First-principles data

Ca2AuAs [Fm-3m] | LDA (VWN)+SOC (remark: doubtful: the gap is so narrow that the bands may be crossed or inverted) | calculated minimum direct band gap: 0.031 eV
In2Ga2P3Sb [Cmm2] | HSE06 | calculated minimum direct band gap: 0.750 eV
bismuth niobate [C2/c], +1% isotropic strain within the (001) plane | SCAN | calculated minimum direct band gap: 3.083 eV; vs measured: unstrained BiNbO4 (P-1): band gap = 3.36 eV (powder, diffuse reflectance)
NaGeSb [P63mc], ε_biax = +2% in the (0001) plane, all other strains zero | GW (G₀W₀@HSE06) | calculated minimum direct band gap: 0.669 eV
RbLiCdO2 [C2/m], +1% biaxial strain in the (001) plane | HSE06 | calculated minimum direct band gap: 2.655 eV
Ba4Mg2BiAsSb2 [Pm] | HSE06 | calculated minimum direct band gap: 1.197 eV | reciprocal of the direction-averaged inverse hole effective mass: 0.766 mₑ
m-lanthanum niobate, +2% isotropic strain within the (010) plane | HSE06 | calculated minimum direct band gap: 5.352 eV; vs measured: unstrained LaNbO4 (monoclinic fergusonite, C2/c): band gap = 4.35 eV (powder, UV-vis diffuse reflectance)
cesium nitrate [R3m] | HSE06 | calculated minimum direct band gap: 5.227 eV
Na2CaCd2Te4 [C2/m] | HSE06 | calculated minimum direct band gap: 1.947 eV | reciprocal of the direction-averaged inverse hole effective mass: 0.465 mₑ
Hf2TiS6 [P-3m1] | HSE06+D3 | calculated minimum direct band gap: 1.403 eV
ordered In0.2Al0.8N [Imm2] | HSE06 | calculated minimum direct band gap: 3.434 eV; vs measured: In0.2Al0.8N (alloy, P63mc): band gap = 4.24 eV (film, along c, 300 K, spectroscopic ellipsometry)
LiYS2 [R-3m] | DSH | calculated minimum direct band gap: 4.392 eV
CsHO [Cmc21], -1.5% isotropic strain within the (001) plane | evGW0@r²SCAN | calculated minimum direct band gap: 6.670 eV
InGa2AlSb4 [I-4] | PBEsol | calculated minimum direct band gap: 0.255 eV
Bi3S3O2 [I4/mmm], +0.8% isotropic strain within the (001) plane | HSE06+D3(BJ) | calculated minimum direct band gap: 0.751 eV | strain energy per atom: 1.715 meV per atom | average in-plane normal stress (+ tensile, − compressive): 1.725 GPa
Fr2NbSeCl5 [I4mm], +3% uniaxial strain along [001] | r²SCANh | calculated minimum direct band gap: 2.704 eV